Computed values

At the AM05 level, Hg4SeTe3 [R3m] shows a formation energy of -0.18 eV/atom.
At the rSCAN level, Mn₂SSe [P3m1] (remark: not the ground state) shows a formation energy of -0.93 eV/atom.
According to rev-vdW-DF2, copper cadmium tin oxide (Cu₂CdSnO₄) [I4mm] has a formation energy of -0.87 eV/atom.
At the MACE-MPA-0+D3(BJ) (machine-learned potential) level, LiAuIn2Se4 [I-4] shows a formation energy of -0.57 eV/atom.
At the r2SCAN level, Y4In4AlGaN10 [Pm] (remark: doubtful: it includes the strain energy of another functional's geometry) shows a formation energy of -0.82 eV/atom.
At the revPBE level, ZrSiN₂O [Cc] (remark: doubtful: it includes the strain energy of another functional's geometry) shows a formation energy of -1.61 eV/atom.
According to PBEsol+D3, RbZn₂BO₃H₂ [R32] (remark: doubtful: it includes the strain energy of another functional's geometry) has a formation energy of -1.36 eV/atom.
According to r2SCAN, BaSrZrSnO₆ [P4/nmm] has a formation energy of -3.04 eV/atom.
According to PET-MAD-S 1.6 (machine-learned potential), hafnium niobium titanium carbide (Hf₃NbTi₂C₆) [C2/m] has a formation energy of -1.03 eV/atom.
According to r2SCAN, Ba₂H₃NO₆ [P-62m] has a formation energy of -1.67 eV/atom.
According to PBE, intermetallic CaMn₅Ir₂ [Amm2] (remark: doubtful) has a formation energy of 0.26 eV/atom.
At the PBEsol level, scandium indium aluminum nitride (ScInAlN₃) [P-3m1] (remark: doubtful: it includes the strain energy of another functional's geometry) shows a formation energy of -1.02 eV/atom.
According to r2SCAN, K₄Cl₃Br [R-3m] has a formation energy of -2.20 eV/atom.
At the PBE level, RuCo2NiSi4 [R-3m] shows a formation energy of -0.41 eV/atom.
At the PBE level, barium lead titanium oxide (BaPbTi₂O₆) [P4mm] shows a formation energy of -2.70 eV/atom.
According to r2SCAN+rVV10, InB₂Sb₃ [Fmm2] has a formation energy of 0.70 eV/atom.
At the AM05 level, yttrium scandium indium nitride (YSc₂InN₄) [Pmm2] (remark: doubtful: it includes the strain energy of another functional's geometry) shows a formation energy of -1.52 eV/atom.
At the LDA level, tantalum tungsten oxide (TaWO₄) [Cmmm] shows a formation energy of -2.76 eV/atom.
At the SevenNet-l3i5 (machine-learned potential) level, niobium carbide (Nb₅C₆) [P6₃/mcm] shows a formation energy of -0.04 eV/atom.
At the LDA level, magnesium metagermanate (MgGeO₃) [R3m] shows a formation energy of -1.96 eV/atom. Measurements on MgGeO3 (phase not stated) find a formation enthalpy of -1208.3 kJ/mol, or -2.5046 eV/atom (298 K).
At the PBEsol level, lead tin mercury telluride (Pb₂SnHgTe₄) [I4/mmm] shows a formation energy of -0.25 eV/atom.
According to PBE, Ag2CuSn [Pm] (remark: doubtful: it includes the strain energy of another functional's geometry) has a formation energy of 0.06 eV/atom.
At the r2SCAN level, intermetallic TiWCoAl [Pmmm] (remark: doubtful: it includes the strain energy of another functional's geometry) shows a formation energy of -0.08 eV/atom.
According to r2SCAN, SnC₈Si [Cm] has a formation energy of 0.77 eV/atom.
At the MACE-MPA-0 (machine-learned potential) level, intermetallic LiAg₂ [Fd-3m] shows a formation energy of -0.09 eV/atom.
At the r2SCAN level, antiperovskite Mn₃GaC [Pm-3m] (remark: doubtful: it includes the strain energy of another functional's geometry) shows a formation energy of -0.10 eV/atom.
According to LDA, WReS₂Se₂ [P3m1] (remark: doubtful: it includes the strain energy of another functional's geometry) has a formation energy of -0.56 eV/atom.
At the PET-OMAD-S+D3(BJ) (machine-learned potential) level, wurtzite lithium chloride shows a formation energy of -1.93 eV/atom. Measurements on LiCl (Fm-3m) find a formation enthalpy of -409 kJ/mol (298 K, thermochemical tables).
At the PBEsol level, intermetallic PdPt₂Ni₂ [Imm2] shows a formation energy of 0.00 eV/atom.
According to r2SCAN, Cu2InAlO4 [P-3m1] has a formation energy of -1.70 eV/atom.
At the PBE+U level, intermetallic Eu₅NiSn₃ [P6₃/mcm] shows a formation energy of -0.43 eV/atom.
At the PBE+U level, CsCoPO₄ [P2₁] shows a formation energy of -2.39 eV/atom.